* CuAu-ordered GaP0.5As0.5, under biaxial strain of +2.25% in the (001) plane, other dimensions fixed: PBE+D3(BJ) theoretical smallest direct gap 0.704 eV; vs experimental value: GaP0.5As0.5 (alloy, F-43m): smallest direct gap 2.04 eV (polycrystal, 1e+17 carriers per cm³, 300 K, electroreflectance)
* α-Sn (space group Fd-3m), -3% biaxial strain in the (001) plane: r2SCAN density of states within about 0.2 eV of the Fermi level 0.032 states/eV per atom, energy relative to the unstrained cell 14.81 meV/atom, mean in-plane stress, positive in tension -2.316 GPa
* Au1 Ge1 Sc1 (space group F-43m, No. 216): LDA theoretical smallest direct gap 1.067 eV
* D022 NbAl3, under 10 GPa pressure: PBEsol change in volume -6.362 %
* Al1 Ni1 (space group P-6m2, No. 187): PBEsol density of states within about 0.2 eV of the Fermi level 0.378 states/eV per atom, mean Fermi velocity 6.243 10⁵ m/s, Drude plasma energy (mean over directions) 6.178 eV, Drude plasma energy (in the basal plane) 4.833 eV, Drude plasma energy (along c) 8.235 eV, resistivity times mean free path, ρλ (mean over directions) 10.07 10⁻¹⁶ Ω m²
* ordered In0.5Al0.5N (space group R-3m, No. 166): revPBE (remark: doubtful) hole mass (harmonic mean over directions) 0.711 m_e
* Mo1 Ta1 W1 (space group I4mm, No. 107): PBEsol phonon-limited resistivity at 300 K 3.6 μΩ cm
* Al1 Mo1 Nb1 Rh1 (space group P4mm, No. 99): PBEsol+SOC density of states within about 0.2 eV of the Fermi level 0.828 states/eV per atom, mean Fermi velocity 2.764 10⁵ m/s
* CaF2 (space group Fm-3m): PBE volume 13.9 Å³/atom; vs experimental value: volume 13.59 Å³/atom (diffraction)
* hawleyite (CdS), +1.2% (001) biaxial strain: PET-OMAD-S (machine-learned potential) mean lattice thermal conductivity at 300 K 17.86 W/(m K), lattice thermal conductivity across the c axis at 300 K 18.22 W/(m K), lattice thermal conductivity along the c axis at 300 K 17.14 W/(m K), mean lattice thermal conductivity at 300 K with a single isotope of each element 18.86 W/(m K); vs experimental value: unstrained CdS (P63mc): thermal conductivity 0.2 W/(cm K) (300 K), thermal conductivity 20 W/(m K) (along c, 300 K); unstrained CdS (greenockite, P63mc): thermal conductivity 14 W/(m K) (in the basal plane)
* face-centered cubic Au, -1.5% (110) biaxial strain: r2SCAN electron-phonon coupling constant λ 0.208, electrons' mean free path at 300 K 30.96 nm; vs experimental value: unstrained Au (Fm-3m): electron–phonon coupling constant 0.13 (femtosecond pump-probe reflectivity)
* C1 Hf1 Mo1 P1 (space group P3m1, No. 156): WC density of states within about 0.2 eV of the Fermi level 0.445 states/eV per atom, mean Fermi velocity 3.209 10⁵ m/s
* Hf1 Mo1 N2 (space group P-6m2, No. 187): PBEsol elastic Debye temperature 508.6 K
* Ca1 Si2 (space group I4/mmm, No. 139): MACE-MPA-0 (machine-learned potential) volume 24.0 Å³/atom; vs experimental value: Ca1 Si2 (P-3m1): volume 22.25 Å³/atom (diffraction)
* CaAl2C2 (space group P-3m1): PBE0@PBE theoretical band gap 2.35 eV
* C2 Nb1 V1 (space group P-6m2, No. 187): r2SCAN resistivity times mean free path, ρλ (in the basal plane) 10.91 10⁻¹⁶ Ω m², resistivity times mean free path, ρλ (along c) 5.685 10⁻¹⁶ Ω m²
* Al2 Au1 Cu1 (space group P3m1, No. 156): PET-MAD-S 1.6 (machine-learned potential) volume 15.2 Å³/atom
* Rb2 Te1 (space group Fm-3m, No. 225), constrained to the K2Te lattice: PBEsol+D3(BJ) theoretical band gap 2.19 eV; vs experimental value: unstrained Rb2 Te1 (phase not stated): band gap 3.3 eV
* ordered Sc0.5Al0.5N (space group R-3m, No. 166), -0.8% (0001) biaxial strain: GLLB-SC mean electron effective mass 0.42 m_e
* HfNbC2 (space group P-3m1): PBE density of states within about 0.2 eV of the Fermi level 0.329 states/eV per atom, mean Fermi velocity 5.324 10⁵ m/s
* CuAu-ordered Ga0.5Al0.5N (space group P-4m2, No. 115): MS2 hole mass (harmonic mean over directions) 0.489 m_e
* L11 PtCu (space group R-3m, No. 166): SevenNet-0 (machine-learned potential) lowest optical phonon at the zone centre (negative if imaginary) 104.6 cm⁻¹
* rock salt AgBr (space group Fm-3m, No. 225): PBEsol lattice constant a 5.673 Å, density 6.832 g/cm³, mean distance to the nearest neighbour 2.836 Å, mean distance from Br to its 6 nearest neighbours 2.836 Å; vs experimental value: a = 5.767 Å (rock salt), density 6.47 g/cm³ (single crystal, 293 K)
* cubic BAs (space group F-43m), at 10 GPa: PBEsol hole mass (harmonic mean over directions) 0.232 m_e
* ordered Zr0.5Ti0.5C (space group P4/nmm, No. 129), SL with (m, n) = (2, 2): PBEsol phonon-limited resistivity at 300 K 22.8 μΩ cm
* rock salt MgO, under 3 GPa pressure: PBE elastic constant C44 146.7 GPa, Poisson's ratio (Hill average) 0.193, longitudinal speed of sound in a polycrystal 9.696 km/s, transverse speed of sound in a polycrystal 5.982 km/s, elastic Debye temperature 931.5 K; vs experimental value: MgO (Fm-3m) at ambient pressure: C44 155.8 GPa (293 K), Poisson's ratio 0.18 (295 K, Voigt-Reuss-Hill average of measured elastic constants), longitudinal speed of sound 9.771 km/s (polycrystal, 99.95% dense, 295 K, ultrasonic interferometry), Debye temperature 946 K (calorimetric, low-temperature limit); MgO (rock salt, Fm-3m) at ambient pressure: transverse speed of sound 6.046 km/s (298 K, Hill average of single-crystal elastic constants, ultrasonic pulse)
* B2 IrAl (space group Pm-3m, No. 221), under 10 GPa pressure: MS2 theoretical band gap 0.00 eV
* scheelite-type BaMoO4 (space group I41/a), at 3 GPa: PBEsol lattice constant a 5.513 Å, lattice constant c 12.36 Å, density 5.258 g/cm³, mean distance to the nearest neighbour 1.921 Å, shortest distance from Mo to its first shell of neighbours 1.772 Å, longest distance from Mo to its first shell of neighbours 1.772 Å; vs experimental value: BaMoO4 (I41/a) at ambient pressure: density 4.975 g/cm³ (298 K); BaMoO4 (scheelite, I41/a) at ambient pressure: a = 5.56, c = 12.76 Å
* rock-salt PbTe (space group Fm-3m): PBEsol lattice constant a 6.428 Å, density 8.373 g/cm³, mean distance to the nearest neighbour 3.214 Å; vs experimental value: a = 6.462 Å (cubic, 299 K), density 8242 kg/m³ (cubic, 300 K)
* As2 W1 (space group C2/m, No. 12), constrained to the NbAs2 lattice: PBEsol mean distance to the nearest neighbour 2.600 Å, mean distance from the W site to its 11 nearest neighbours 2.832 Å
* rock salt LaTe (space group Fm-3m, No. 225): PBE+D3(BJ) volume 33.1 Å³/atom; vs experimental value: volume 33.22 Å³/atom (diffraction)
* chalcopyrite CuTlS2: r2SCAN density 6.197 g/cm³, mean distance to the nearest neighbour 2.370 Å, lattice constant a 5.623 Å, lattice constant c 11.26 Å, mean distance from the S site to its 2 nearest neighbours 2.296 Å; vs experimental value: density 6.32 g/cm³ (chalcopyrite), a = 5.58, c = 11.16 Å (chalcopyrite, 298 K)